{"compound": "B2 CoFe", "space_group": "Pm-3m", "method": "DFT (LDA)", "volume [Å³ per atom]": 10.6, "experiment": "volume 11.66 Å³/atom (diffraction)"}
{"compound": "B4PAs2Sb", "space_group": "No. 25", "system": "+0.5% biaxial strain in the (100) plane", "method": "PBEsol+D3(BJ)", "volume [Å³ per atom]": 13.8}
{"compound": "BaMgTe2", "space_group": "Pnma", "method": "DFT-r2SCAN", "volume [Å³ per atom]": 37.0}
{"compound": "Pb3Si", "space_group": "No. 51", "method": "DFT-r2SCAN", "volume [Å³ per atom]": 35.8}
{"compound": "rock-salt ScS", "space_group": "Fm-3m", "system": "+3.6% uniaxial strain along [110]", "method": "DFT-r2SCAN", "volume [Å³ per atom]": 17.9, "experiment": "unstrained ScS (Fm-3m): volume 17.23 Å³/atom (diffraction)"}
{"compound": "BaSnF4", "space_group": "Amm2", "method": "SevenNet-0 (machine-learned potential)", "volume [Å³ per atom]": 19.9}
{"compound": "ZnCo4V3", "space_group": "No. 166", "method": "DFT-r2SCAN", "volume [Å³ per atom]": 11.8}
{"compound": "Sn2HfO6", "space_group": "No. 162", "system": "-1.2% uniaxial strain along [0001]", "method": "DFT-PBEsol", "volume [Å³ per atom]": 12.0}